DFT results

PBE+D3 run on trigonal Ge18SnC5 (P31m, No. 157) finished: calculated band gap = 0.00 eV
HSE06 run on tetragonal ZrHf3Si4Se2S2 (I4mm, No. 107) finished: calculated band gap = 0.00 eV
PBEsol run on CuPt-type GaAs0.5Sb0.5 (11-20), 8.3 Å thick finished: calculated band gap = 0.73 eV; vs experiment: bulk GaAs0.5Sb0.5 (alloy, F-43m): band gap 0.81 eV
SCAN run on trigonal ZnCdMg2O4 (11-20) (P3m1, No. 156), 5.1 Å thick finished: calculated band gap = 1.96 eV
r²SCAN run on Li9Ge4 (P63/mmc) finished: calculated band gap = 0.00 eV
HSE06 run on HfTiO4 (P21/m) finished: calculated band gap = 4.87 eV; vs experiment: HfTiO4 (orthorhombic, Pbcn): optical gap 3.42 eV (film, annealed, indirect allowed transition, XPS Hf:Ti 0.38:0.62, optical absorption)
PBE run on NiCu (Pm-3m), (110) surface, 10.0 Å film finished: calculated band gap = 0.00 eV
HSE06@PBE run on orthorhombic Zn4CdSSe4 (100) (Imm2, No. 44), 6.1 Å thick finished: calculated band gap = 2.75 eV
HSE06 run on triclinic SnZrTiSiO8 (P-1, No. 2) finished: calculated band gap = 3.27 eV
LDA run on hexagonal InTe (P63/mmc, No. 194), 2D slab, 2-layer stack finished: calculated band gap = 0.88 eV; vs experiment: InTe (P63/mmc): band gap 2.1 eV (film, 1 layer, scanning tunnelling spectroscopy)
r²SCAN+rVV10 run on γ-GaSe, 2D slab, 4-layer stack finished: calculated band gap = 1.52 eV; vs experiment: GaSe (R3m): band gap 2.3 eV (film, doped, 3 layers, 77 K, Scanning tunnelling spectroscopy)
optB88-vdW run on monoclinic ordered Hf0.5Zr0.5Se2 (C2/m, No. 12) (remark: doubtful: the gap is so narrow that the bands may be crossed or inverted) finished: calculated band gap = 0.13 eV
PBEsol run on NaTaO3 (R-3) finished: calculated band gap = 4.71 eV; vs experiment: NaTaO3 (orthorhombic perovskite, Pnma): band gap 4.0 eV
LDA run on rhombohedral Ga2In2PAs3 (R3m, No. 160) finished: calculated band gap = 0.00 eV
r²SCAN run on trigonal PtRb2C2 (11-20) (P-3m1, No. 164), 8.2 Å thick finished: calculated band gap = 0.61 eV
HSE06@PBE run on orthorhombic SnGeSi2O8 (Imm2, No. 44) finished: calculated band gap = 4.64 eV